Simulation summary

YSc7N8 in Pmmm, Al at the Sc position (Al(Sc)) (site 3 of 4), substitution level 1/14 by DFT-HSE06 → calculated widest band gap in the vicinity of the Fermi level 1.031 eV, calculated occupied-unoccupied gap 1.031 eV
LiSr3NbO6 in R-3c, Pt at the Li position (Pt(Li)), substitution level 1/4 by DFT-HSE06 → calculated widest band gap in the vicinity of the Fermi level 2.535 eV, calculated occupied-unoccupied gap 2.535 eV, total magnetic moment per cell 1 μ_B, highest spin moment of any atom 0.680 μ_B
SnHfGe2O7 in C2, neutral F interstitial defect (F(i)), 33 atoms/cell by r2SCAN+D3(BJ) → calculated widest band gap in the vicinity of the Fermi level 1.991 eV, calculated occupied-unoccupied gap 0.637 eV
La2Zr2O7 in Fd-3m, S substituting for O (next to 4 La), 1 in 28 by TPSSh → calculated widest band gap in the vicinity of the Fermi level 5.021 eV, calculated occupied-unoccupied gap 5.021 eV
stannite-type Cu2HgSnS4, Bi at the Cu position (Bi(Cu)), substitution level 1/8 by DFT-HSE06 → calculated widest band gap in the vicinity of the Fermi level 0.526 eV, calculated occupied-unoccupied gap 0.000 eV; vs expt.: undoped Cu2HgSnS4 (I-42m): band gap = 0.9 eV (powder, diffuse reflectance)
CsRbLa2O4 in P-6m2, neutral Cs vacancy defect (Vac(Cs)), 32 atoms/cell by DFT (LDA) → calculated widest band gap in the vicinity of the Fermi level 3.262 eV, calculated occupied-unoccupied gap 0.000 eV
ZrSiC2 in P3m1, Nb at the Zr position (Nb(Zr)), substitution level 1/9 by DFT-r2SCAN → calculated widest band gap in the vicinity of the Fermi level 0.982 eV, calculated occupied-unoccupied gap 0.000 eV
Mg3V2O8 in R-3m, H substituting for O (3-fold site), 1 in 32 by PBEsol0 → calculated widest band gap in the vicinity of the Fermi level 3.731 eV, calculated occupied-unoccupied gap 3.731 eV, total magnetic moment per cell 1 μ_B, highest spin moment of any atom 0.773 μ_B; vs expt.: undoped Mg3V2O8 (Cmce): optical gap = 3.85 eV (fundamental absorption boundary, optical absorption)